Simulation summary

## Ti6In2O (space group P-3m1)
HISS results
remark: doubtful: the cell is unstable against strain in DFT
shear modulus (Hill average): 83.71 GPa
Young's modulus (Hill average): 210.0 GPa
elastic constant C11: 255.4 GPa
elastic constant C12: 88.93 GPa
elastic constant C13: 74.97 GPa
elastic constant C33: 295.5 GPa

## wurtzite MgO (space group P63mc)
DFT-PBEsol results
volume: 12 Å³ per atom
measured: MgO (Fm-3m): volume 9.34 Å³/atom (300 K, diffraction)

## Ti2ZrZn3 (space group P4/mmm)
DFT-PBEsol results
formation energy: -0.2 eV per atom

## Sc2ZrIn (space group P4/mmm)
DFT-r2SCAN results
formation energy: -0.3 eV per atom

## V5RhGa2 (space group P-4m2)
DFT-PBEsol results
density of states within about 0.2 eV of the Fermi level: 0.664 states/eV per atom

## TiGeO4 (space group Cmmm), under uniaxial strain of -1.5% in the [001] direction
DFT-r2SCAN results
longest distance from O to its first shell of neighbours: 1.998 Å
mean transverse strain: 0.488 %

## RuIr2CuAl4 (space group P4mm)
DFT-PBEsol results
elastic constant C33: 273.6 GPa
elastic constant C44: 128.6 GPa
Poisson's ratio (Hill average): 0.271
longitudinal speed of sound in a polycrystal: 5.816 km/s
transverse speed of sound in a polycrystal: 3.258 km/s
elastic Debye temperature: 457.0 K

## Sn2TiSe6 (space group C2/m)
r²SCAN+rVV10 results
density of states within about 0.2 eV of the Fermi level: 0.114 states/eV per atom
shear modulus (Hill average): 18.82 GPa
Young's modulus (Hill average): 47.26 GPa
Poisson's ratio (Hill average): 0.256

## Sc5AgS8 (space group F-43m)
B1WC results
theoretical smallest direct gap: 2.417 eV

## SrAuZn2Ga (space group Imm2), keeping the SrCuZn2Ga lattice
DFT-r2SCAN results
density of states within about 0.2 eV of the Fermi level: 0.432 states/eV per atom
Drude plasma energy (mean over directions): 5.733 eV
resistivity times mean free path, ρλ (mean over directions): 12.20 10⁻¹⁶ Ω m²

## Pd4Ni (space group I4/mmm)
MACE-MPA-0 (machine-learned potential) results
lowest optical phonon at the zone centre (negative if imaginary): 86.94 cm⁻¹

## TiAg2 (space group I4/mmm)
PET-OMat-S (machine-learned potential) results
lowest optical phonon at the zone centre (negative if imaginary): 141.6 cm⁻¹

## Li5CuO4 (space group C2/m)
TASK results
remark: doubtful
hole mass (harmonic mean over directions): 3.183 m_e

## Hf4TiS6Se4 (space group P3m1), under uniaxial strain of +1% in the [1-100] direction
CAM-B3LYP results
theoretical smallest direct gap: 3.429 eV

## Sr2LaAgF8 (space group I4/mmm)
PET-MAD-S 1.6 (machine-learned potential) results
remark: without LO-TO splitting
highest zone-center phonon: 403 cm⁻¹

## PNO (space group I212121), under uniaxial strain of +1.6% in the [100] direction
DFT-r2SCAN results
volume: 13 Å³ per atom

## Mg5SSe4 (space group Immm), under uniaxial strain of +3.6% in the [010] direction
DFT-r2SCAN results
lowest optical phonon at the zone centre (negative if imaginary): -30.96 cm⁻¹

## HfNiGe (space group P63mc)
DFT-r2SCAN results
remark: doubtful
phonon-limited resistivity at 300 K: 39 μΩ cm

## CsMg4Bi3 (space group P4/mmm)
DFT-HSE06 results
theoretical band gap: 1.2 eV

## rhombohedral KNbO3 (space group R3m), under uniaxial strain of +1.5% in the [1-100] direction
PET-OMat-S (machine-learned potential) results
volume: 14 Å³ per atom
measured: unstrained KNbO3 (P4mm): volume 12.98 Å³/atom (diffraction)

## CsK2BiF6 (space group R3)
DFT-r2SCAN results
volume: 22 Å³ per atom

## CGe5 (space group P3m1)
DFT-r2SCAN results
density of states within about 0.2 eV of the Fermi level: 0.065 states/eV per atom

## Ti2MoZn (space group Fm-3m)
DFT-HSE06 results
theoretical band gap: 0.0 eV

## CaLa3Cd4Si4 (space group C2/m)
DFT-PBEsol results
transverse speed of sound in a polycrystal: 2.480 km/s
elastic Debye temperature: 285.5 K